With PET-MAD-S 1.6 (machine-learned potential), we obtain for MgCd4Zn3S8 (P3m1, trigonal) a volume per atom of 22.8 Å³/atom.
With DFT-PBEsol, we obtain for V8CrTa (C2/m) a bulk modulus B0 of 203 GPa.
Calculations on Ba2Sc2O5 (P4/mmm, tetragonal) (at 9 GPa) with revPBE0 yield a computed direct gap Eg,dir of 3.888 eV.
Calculations on ScAlPAs (Cm) with DFT-r2SCAN yield a formation enthalpy of -0.87 eV per atom.
With PBEsol+SOC, we obtain for Ir3Co4 (Immm, orthorhombic) (at 9 GPa) an electronic density of states near the Fermi level (within about 0.2 eV) of 1.280 states/eV per atom, a largest local spin magnetic moment μ_spin of 0.959 μB and a maximum absolute local orbital moment of 0.061 μB.
With PET-OMAD-S+D3(BJ) (machine-learned potential), we obtain for ordered BCl1.5I1.5 (P-6, hexagonal) a min. optical phonon freq. at Γ (imag. as negative) of 31.34 1/cm.
With AM05, we obtain for MoMg6 (Fm-3m, cubic) (remark: doubtful: it includes the strain energy of another functional's geometry) a formation enthalpy of 0.30 eV per atom.
With DFT-HSE06, we obtain for Mo2FePt9 (P4/mmm, tetragonal) a volume per atom of 15.1 Å³/atom.
With mBEEF, we obtain for Ti2Mo2Ru (I4/mmm, tetragonal) a formation enthalpy of -0.48 eV per atom.
With PET-OMAD-S (machine-learned potential), we obtain for BeMg6Te7 (R3, rhombohedral) a Voigt–Reuss–Hill shear modulus of 13.59 GPa, a Hill-averaged Young's modulus of 36.37 GPa, a C11 of 58.50 GPa, a C12 of 28.34 GPa, a C13 of 25.07 GPa and a C33 of 63.14 GPa.
With PET-OMAD-S (machine-learned potential), we obtain for ScZr2NbC4 (P-1, triclinic) a formation enthalpy of -0.79 eV per atom.
With DFT-r2SCAN, we obtain for Mg2Co2Si (P4/mbm) (remark: without LO-TO splitting) a maximum zone-center phonon frequency (no LO-TO splitting) of 424 1/cm.
With DFT-HSE06, we obtain for PtCu3 (Pm-3m, cubic) (-3% uniaxial strain along [110]) (remark: doubtful) a mean carrier speed at the Fermi energy of 8.641 10⁵ m/s.
With SCAN+rVV10, we obtain for CuBi (Pmma, orthorhombic) an electronic density of states near the Fermi level (within about 0.2 eV) of 0.317 states/eV per atom.
Experimentally, unstrained C14H12O8S4 (P-1) has a volume of 11.43 Å³/atom (100 K, diffraction). With r²SCAN+D3(BJ), we obtain for C14H12O8S4 (P-1, triclinic) (+3.6% uniaxial strain along [100]) a volume per atom of 11.2 Å³/atom.
Calculations on FeNb2S6 (Cc, monoclinic) with mTASK yield an electronic density of states near the Fermi level (within about 0.4 eV) of 0.197 states/eV per atom, a spin polarisation in the vicinity of the Fermi level of 50.16 % and a largest local spin magnetic moment μ_spin of 2.191 μB.